Calculated properties

Formula  Space group  System  expt.  Theory  Remark  Cell volume per atom [Å3/atom]
InGaZnO4  R3m  -  -  PET-MAD-S 1.6+D3(BJ) (machine-learned potential)  -  11.5
IrCo  No. 166  uniaxially strained by -1.2% along [0001]  -  MACE-MPA-0 (machine-learned potential)  -  12.9
In4NP3  No. 38  -  -  DFT-LDA  -  22.1
hcp scandium  -  pressurized to 3 GPa  Sc (P63/mmc) at ambient pressure: volume 24.97 Å³/atom (diffraction)  DFT (r2SCAN)  -  23.7
AlB7As8  No. 44  -  -  PBE+D3(BJ)  -  18.5
InGaAl2N4  No. 111  -  -  PET-OMat-S (machine-learned potential)  -  12.1
YCdSn2  No. 38  -  -  PET-MAD-S 1.6 (machine-learned potential)  -  26.8
lead(II) pyrophosphate  No. 14  -  Pb2P2O7 (P-1): volume 13.86 Å³/atom (diffraction)  MACE-MPA-0 (machine-learned potential)  -  17.0
YNb  No. 8  uniaxially strained by -2% along [100]  -  MACE-MPA-0 (machine-learned potential)  doubtful: it relaxed to a cell whose proportions differ from the given one's by over 8%  24.6
MgHgZn2Te4  No. 115  -  -  MACE-MPA-0 (machine-learned potential)  -  32.7
Mn5Ga3Al2  No. 12  spin polarization neglected  -  DFT (PBE)  -  12.4
HfZr2TiO8  Pmm2  -  -  CHGNet 0.3.0 (machine-learned potential)  -  10.8
La2AgInSb4  No. 115  pressurized to 1.5 GPa  -  DFT (PBE)  -  27.3
SbSBr  Pnma  -  volume 26.01 Å³/atom (diffraction)  PBE+D3(BJ)  -  26.1
K2SnSe3  No. 2  -  -  PET-OMat-S (machine-learned potential)  -  35.6
t-tellurium  -  -  volume 34.00 Å³/atom (diffraction)  PBE+D3(BJ)  -  32.0
ZrPt2NiGe4  No. 6  uniaxially strained by +1% along [010]  -  DFT (PBEsol)  -  16.5
WMoN2Br2  No. 187  -  -  rev-vdW-DF2  -  14.9
Co3IrSi8  No. 65  -  -  GFN1-xTB (tight binding)  -  14.4
fcc palladium  -  +2% isotropic strain within the (001) plane  unstrained Pd (Fm-3m): volume 14.75 Å³/atom (diffraction)  PET-OMAD-S (machine-learned potential)  -  14.6
Sr3HfTi2O9  No. 123  +1.6% isotropic strain within the (110) plane  -  MACE-MPA-0+D3(BJ) (machine-learned potential)  -  13.0
Al2AsSb  No. 123  pressurized to 4 GPa  -  DFT (r2SCAN)  -  20.1
Li2PbTiO4  No. 119  pressurized to 6 GPa  -  DFT (PBEsol)  -  11.7
SnSi2O6  No. 5  -  -  DFT (PBEsol)  -  14.1